HfZr₂TiO₈ (Cmm2, No. 35) was studied in PET-OMAD-S (machine-learned potential) (remark: without LO-TO splitting), where its highest zone-center phonon frequency equals 768 cm-1. Within HSE06, LiAgZnSiSe₃Te (P1, No. 1) is found to have a calculated smallest direct gap of 1.877 eV. Within r²SCAN, Sc₂NbVO₇ (Cm, No. 8) (remark: doubtful) is found to have a hole mass (harmonic mean over directions) of 2.941 m_e. Al₂PtPd (P4/mmm, No. 123) was studied in PET-OMat-S (machine-learned potential), where its shear modulus (Hill average) equals 44.50 GPa, its Young's modulus (Hill average) equals 122.3 GPa, its elastic constant C11 equals 187.2 GPa, its elastic constant C12 equals 153.1 GPa, its elastic constant C13 equals 147.1 GPa and its elastic constant C33 equals 193.7 GPa. Within r²SCAN50, AuCrS₂ (R3̄m, No. 166) (biaxial ε_∥ = +2%, (101̄0) plane) is found to have a calculated band gap of 4.44 eV. Mn₂N (P6₃/mmc, No. 194) (biaxial ε_∥ = +2.4%, (0001) plane) was studied in vdW-DF-cx, where its density of states within about 0.2 eV of the Fermi level equals 0.809 states/eV per atom, its energy relative to the unstrained cell equals 18.97 meV/atom and its mean in-plane stress, positive in tension equals 14.43 GPa. trigonal Se (P3121) was studied in HSE06+D3, where its lattice constant a equals 4.568 Å, its lattice constant c equals 4.898 Å, its density equals 4.444 g/cm³, its mean distance to the nearest neighbour equals 2.349 Å, its shortest distance from Se to its first shell of neighbours equals 2.349 Å and its longest distance from Se to its first shell of neighbours equals 2.349 Å. Experiment gives it a = 4.36, c = 4.95 Å (298 K, crystalline) and a density of 4.79 g/cm³ (α, blue, hexagonal, 293 K). CsK₂Au₃Br₆ (C2/m, No. 12) was studied in GGA-PBEsol, where its highest zone-centre vibration of the computed cell equals 254.8 cm⁻¹ and its energy of mixing from KAuBr2 and CsAuBr2 in the R-3m structure equals 1.364 meV/atom. MgCdHg3Te5 (R3m) was studied in PET-OMat-S (machine-learned potential), where its formation energy equals -0.36 eV/atom. Sn₃GeO₈ (Pmmm, No. 47) was studied in rigid-ion Morse (force field) (remark: without LO-TO splitting), where its highest zone-center phonon frequency equals 904 cm-1. Within HSE06, MgSi₂O₅ (Cmcm, No. 63) is found to have a calculated smallest direct gap of 6.832 eV and a hole mass (harmonic mean over directions) of 2.685 m_e. Within PET-OMAD-S (machine-learned potential), Li2PbGeS4 (I-42m) (-2.4% uniaxial strain along [001]) is found to have an energy relative to the unstrained cell of 1.307 meV/atom and a uniaxial stress, positive in tension of -0.903 GPa. Al₆AsPS₄ (C2/m, No. 12) was studied in r²SCAN, where its mean distance from the Al site to its 6 nearest neighbours equals 2.580 Å. AgRbK₂OI₂ (I4mm, No. 107) was studied in r²SCAN, where its calculated band gap equals 2.33 eV. Be₂Zn₂STe₃ (Pmm2, No. 25) was studied in GGA-PBEsol, where its volume equals 22.6 Å³/atom. CrGaS3 (Cmc21) was studied in optPBE-vdW, where its formation energy equals -0.82 eV/atom. Sc₄In₂C (I4/mmm, No. 139) was studied in LDA, where its density of states within about 0.2 eV of the Fermi level equals 0.733 states/eV per atom. L12 HfPt3 (Pm-3m) was studied in MS-PBEl, where its volume equals 15.7 Å³/atom. Experimentally, HfPt3 (P63/mmc) has a volume of 15.83 Å³/atom (diffraction). Within WC, NiAgSn (I4/mmm) is found to have a density of states within about 0.2 eV of the Fermi level of 0.664 states/eV per atom. Within r²SCAN+SOC, Y₂SbSe (C2/m, No. 12) is found to have a volume of 26.9 Å³/atom. MgAu₂Al (P4/mmm, No. 123) was studied in r²SCAN, where its volume equals 16.8 Å³/atom. W₃MoSi₈ (P4/mmm, No. 123) was studied in PET-OMAD-S (machine-learned potential), where its elastic constant C44 equals 165.8 GPa, its Poisson's ratio (Hill average) equals 0.188, its longitudinal speed of sound in a polycrystal equals 6.917 km/s, its transverse speed of sound in a polycrystal equals 4.287 km/s and its elastic Debye temperature equals 593.2 K. Within HSE06, Al₆P₃AsSb₂ (P3m1, No. 156) is found to have a calculated band gap of 0.92 eV. Within PET-OMat-S (machine-learned potential), WPtNi₂ (I4̄m2, No. 119) is found to have a shear modulus (Hill average) of 81.92 GPa, a Young's modulus (Hill average) of 221.7 GPa, an elastic constant C11 of 300.5 GPa, an elastic constant C12 of 243.2 GPa, an elastic constant C13 of 203.8 GPa and an elastic constant C33 of 365.0 GPa.